Computed values

According to DFT-PBEsol, Mn2FeSi (Fm-3m) (remark: not the ground state) has a lattice constant a of 5.533 Å.
Experiment gives NiTiO3 (R-3) a = 5.037, c = 13.803 Å (diffraction) and a density of 5.097 g/cm³. At the DFT-PBE level, ilmenite NiTiO3 (R-3) shows a lattice constant a of 5.063 Å, a lattice constant c of 13.82 Å, a density of 5.020 g/cm³, a mean distance to the nearest neighbour of 1.915 Å and a mean distance from Ti to its 6 nearest neighbours of 2.002 Å.
In the lab, Cu3SbS4 (I-42m) shows a = 5.38 Å (X-ray powder photographs). According to DFT-PBEsol, famatinite Cu3SbS4 (I-42m) has a lattice constant a of 5.343 Å and a lattice constant c of 10.65 Å.
According to rVV10, ordered W0.5Mo0.5Te2 (Cm) has a lattice constant a of 14.39 Å, a lattice constant b of 3.605 Å and a lattice constant c of 6.244 Å.
According to DFT-r2SCAN, Hf4NbC3N2 (Imm2) has a lattice constant a of 3.239 Å, a lattice constant b of 4.536 Å, a lattice constant c of 16.13 Å, a density of 12.20 g/cm³, a mean distance to the nearest neighbour of 2.250 Å and a mean distance from Hf to its 6 nearest neighbours of 2.278 Å.
According to DFT-PBEsol, a substitutional silicon impurity at the arsenic site (site 4 of 4) in ordered Ga0.5Al0.5As (Cm) (-0.8% biaxial strain in the (100) plane ({0001} of the parent hexagonal lattice), 1 in 16 substituted) has a lattice constant a of 14.97 Å, a lattice constant b of 3.983 Å, a lattice constant c of 6.884 Å, a mean distance from the doped site to its 4 nearest neighbours of 2.416 Å and a change in volume per atom of 0.348 %.
According to DFT-PBEsol, Ga substituting for Zn (site 1 of 2) in MgZn3O4 (I-42m) (1 in 12) has a lattice constant a of 4.564 Å, a lattice constant c of 9.124 Å, a mean distance from the doped site to its 4 nearest neighbours of 1.892 Å and a change in volume per atom of 0.746 %.
According to DFT-PBEsol, a substitutional hydrogen impurity at the oxygen site in cupric oxide (P4_2/mmc) (1 out of 16) has a lattice constant a of 2.880 Å, a lattice constant c of 5.088 Å, a mean distance from the doped site to its 4 nearest neighbours of 1.793 Å and a change in volume per atom of -1.435 %.
At the DFT-r2SCAN level, magnesium chromate (I4_1/amd) shows a lattice constant a of 6.637 Å, a lattice constant c of 6.130 Å, a density of 3.451 g/cm³, a mean distance to the nearest neighbour of 1.724 Å and a shortest distance between two atoms of 1.654 Å.
At the DFT-PBE level, RuCoNi3Al5 (Amm2) shows a lattice constant a of 2.974 Å, a lattice constant b of 4.075 Å, a lattice constant c of 20.38 Å, a density of 6.332 g/cm³, a mean distance to the nearest neighbour of 2.499 Å and a mean distance from Ni to its 14 nearest neighbours of 2.688 Å.
At the DFT-PBEsol level, ordered Cd0.5Hg0.5Se0.5Te0.5 (R3m) shows a lattice constant a of 4.472 Å, a lattice constant c of 21.84 Å, a density of 6.843 g/cm³, a mean distance to the nearest neighbour of 2.687 Å and a shortest distance between two atoms of 2.631 Å.
At the DFT-PBEsol level, a sheet of Hf3SeS5 shows a lattice constant a of 6.265 Å, a mean distance to the nearest neighbour of 2.546 Å, a height between the outermost atoms of 3.065 Å and a mean distance from Hf to its 6 nearest neighbours of 2.554 Å.
At the DFT-PBEsol level, a substitutional arsenic impurity at the silicon site (site 2 of 3) in ordered IrGe0.25Si0.75 (Pmc2_1) (with 8.33% arsenic) shows a lattice constant a of 3.378 Å, a lattice constant b of 12.45 Å, a lattice constant c of 5.529 Å, a mean distance from the doped site to its 8 nearest neighbours of 2.600 Å and a change in volume per atom of 0.892 %.
At the DFT-PBE level, Ge substituting for Si (next to 1 Mo, 5 Si and 4 W) in W3MoSi8 (Pmmm) (1 in 16) shows a lattice constant a of 3.239 Å, a lattice constant b of 6.471 Å, a lattice constant c of 7.899 Å, a mean distance from the doped site to its 10 nearest neighbours of 2.663 Å and a change in volume per atom of 0.775 %.
At the DFT-PBE level, CdInAlO4 (R3m) shows a lattice constant a of 3.353 Å and a lattice constant c of 27.23 Å.
According to DFT-r2SCAN, As substituting for Se in a sheet of WSeTe (1 in 12) has a lattice constant a of 3.445 Å, a height between the outermost atoms of 3.460 Å, a mean distance from the doped site to its 3 nearest neighbours of 2.518 Å and a change in area per atom of 0.610 %.
According to DFT-PBE, a substitutional lead impurity at the aluminum site (site 5 of 6) in GaAl6As7 (Cm) (1 out of 18) has a lattice constant a of 7.072 Å, a lattice constant b of 4.082 Å, a lattice constant c of 23.45 Å, a mean distance from the doped site to its 4 nearest neighbours of 2.791 Å and a change in volume per atom of 2.080 %.
At the DFT-PBE level, N substituting for O (5-fold site) in CaMnO3 (Pnma) (4.17% N) (remark: not the ground state) shows a lattice constant a of 5.364 Å, a lattice constant b of 7.502 Å, a lattice constant c of 5.302 Å, a mean distance from the doped site to its 2 nearest neighbours of 1.825 Å and a change in volume per atom of 0.386 %.
At the DFT-PBEsol level, N substituting for S in LaSO (Cmce) (25% N) shows a lattice constant a of 12.93 Å, a lattice constant b of 5.789 Å, a lattice constant c of 5.788 Å, a mean distance from the doped site to its nearest neighbour of 1.670 Å and a change in volume per atom of -4.528 %.
At the DFT-PBEsol level, HfVMo2 (P2/m) shows a lattice constant a of 2.851 Å, a lattice constant b of 4.308 Å, a lattice constant c of 5.244 Å and a β of the conventional cell of 99.61 °.
According to DFT-PBE, a substitutional copper impurity at the cadmium site (site 1 of 3) in ordered Cd0.5Zn0.5O (P3m1) (1 out of 9) has a lattice constant a of 3.421 Å, a lattice constant c of 16.97 Å, a mean distance from the doped site to its 4 nearest neighbours of 1.986 Å and a change in volume per atom of -2.059 %.
According to DFT (LDA), Co2AlPb2 (P-3m1) has a lattice constant a of 3.993 Å and a lattice constant c of 6.611 Å.
According to DFT-PBE, Al6As5P (P31m) has a lattice constant a of 6.954 Å, a lattice constant c of 6.597 Å, a density of 3.410 g/cm³, a mean distance to the nearest neighbour of 2.441 Å and a shortest distance between two atoms of 2.397 Å.
At the DFT-PBE level, Ga2NP (P3m1) (-4.5% biaxial strain in the (0001) plane) shows a lattice constant a of 3.392 Å and a lattice constant c of 6.032 Å.